Computed values

We ran DFT-LDA on WGeSi (space group Cm) and found that its volume is 14 Å³ per atom.
We ran GGA-PBEsol on HfTi$_3$O$_8$ (space group #12) and found that its volume is 11 Å³ per atom.
When monoclinic HfO2 (space group P21/c) (+1.5% biaxial strain in the (001) plane) is calculated with PET-OMat-S (machine-learned potential), the volume is 12 Å³ per atom. Experiment gives unstrained HfO2 (P21/c) a volume of 11.53 Å³/atom (diffraction).
When B3 BeTe is calculated with PET-MAD-S 1.6 (machine-learned potential), the volume is 23 Å³ per atom.
We ran MACE-MPA-0 (machine-learned potential) on low-temperature 2H-BaMnO$_3$ and found that its volume is 15 Å³ per atom. Experiment gives it a volume of 13.46 Å³/atom (diffraction).
We ran GGA-PBE on Sr$_2$HfTiO$_6$ (space group #123) (+1.5% (001) biaxial strain) and found that its volume is 14 Å³ per atom.
When PbSnTe2 (space group R-3m) is calculated with PET-OMat-S (machine-learned potential), the volume is 34 Å³ per atom.
When LiCo$_5$O$_8$ (space group #53) is calculated with PBE+U, the volume is 9 Å³ per atom.
When Ba$_2$MnMoSe$_6$ (space group #87) is calculated with GGA-PBEsol (remark: not the ground state; doubtful), the volume is 25 Å³ per atom.
We ran MACE-MPA-0 (machine-learned potential) on SrCaMn$_2$O$_6$ (space group #123) (remark: not the ground state) and found that its volume is 11 Å³ per atom.
We ran Tersoff (force field) on GeSi$_7$ (space group #215) (-1.2% (001) biaxial strain) and found that its volume is 20 Å³ per atom.
We ran PET-OMat-S (machine-learned potential) on In$_3$SbAs$_2$ (space group #44) and found that its volume is 32 Å³ per atom.
We ran GFN1-xTB (tight binding) on AlB$_5$P$_6$ (space group #38) (at a pressure of 4 GPa) and found that its volume is 15 Å³ per atom.
When GaAlNSb (space group Pmm2) is calculated with PET-OMat-S (machine-learned potential), the volume is 19 Å³ per atom.
We ran rev-vdW-DF2 on Co3InSnS2 (space group R-3m) and found that its volume is 16 Å³ per atom.
When In2Ga3AlP6 (space group Cm) is calculated with r²SCAN, the volume is 20 Å³ per atom.
When zinc-blende ZnS (space group #216) is calculated with GGA-PBEsol, the volume is 19 Å³ per atom. When it is measured, the volume is 19.78 Å³/atom (diffraction).
We ran EAM (force field) on W2AgNi (space group Pmmm) and found that its volume is 16 Å³ per atom.
We ran DFT-LDA on wurtzite InP (space group #186) and found that its volume is 25 Å³ per atom. Experimentally, InP (F-43m) has a volume of 25.41 Å³/atom (diffraction).
When Ti$_3$Ta$_3$Ru$_4$Cu$_2$ (space group #164) (+1.2% (0001) biaxial strain) is calculated with GGA-PBE, the volume is 15 Å³ per atom.
When zinc-blende AlN (+1.5% (111) biaxial strain) is calculated with PET-MAD-S 1.6 (machine-learned potential), the volume is 11 Å³ per atom. As measured, unstrained AlN (P63mc) has a volume of 10.43 Å³/atom (diffraction).
When α-quartz SiO$_2$ (space group #154) (+1.2% (0001) biaxial strain) is calculated with Vashishta (force field), the volume is 13 Å³ per atom. Experiment gives unstrained SiO2 (P3221) a volume of 12.56 Å³/atom (298 K, diffraction).
We ran GGA-PBE on CsSnClI$_2$ (space group #47) (-0.5% [010] uniaxial strain) and found that its volume is 44 Å³ per atom.
We ran GGA-PBEsol on Sr2PbHfO6 (space group P4/mmm) and found that its volume is 14 Å³ per atom.
When CoNiSi$_2$Ge$_2$ (space group #166) is calculated with PET-OMat-S (machine-learned potential), the volume is 14 Å³ per atom.
We ran GGA-PBE on Ti$_2$IrPdSi$_4$ (space group #6) (+1.5% [010] uniaxial strain) and found that its volume is 15 Å³ per atom.
We ran r²SCAN on MgSiSb$_2$ (space group #156) and found that its volume is 31 Å³ per atom.
When Hf$_3$SiO$_8$ (space group #71) (-0.8% [010] uniaxial strain) is calculated with GGA-PBE, the volume is 11 Å³ per atom.
We ran PET-OMat-S (machine-learned potential) on KYS$_2$ (space group #166) (+0.5% [11$\bar{2}$0] uniaxial strain) and found that its volume is 26 Å³ per atom. As measured, unstrained KYS2 (R-3m) has a volume of 25.54 Å³/atom (293 K, diffraction).
We ran GGA-PBEsol on xenotime YPO4 (space group I41/amd) and found that its volume is 12 Å³ per atom. Experiment gives YPO4 (I41/amd) a volume of 11.94 Å³/atom (diffraction).
When BaCaF$_4$ (space group #166) is calculated with PBE+D3(BJ), the volume is 17 Å³ per atom.
When SrZrFe$_4$ (space group #216) is calculated with MACE-MPA-0 (machine-learned potential), the volume is 16 Å³ per atom.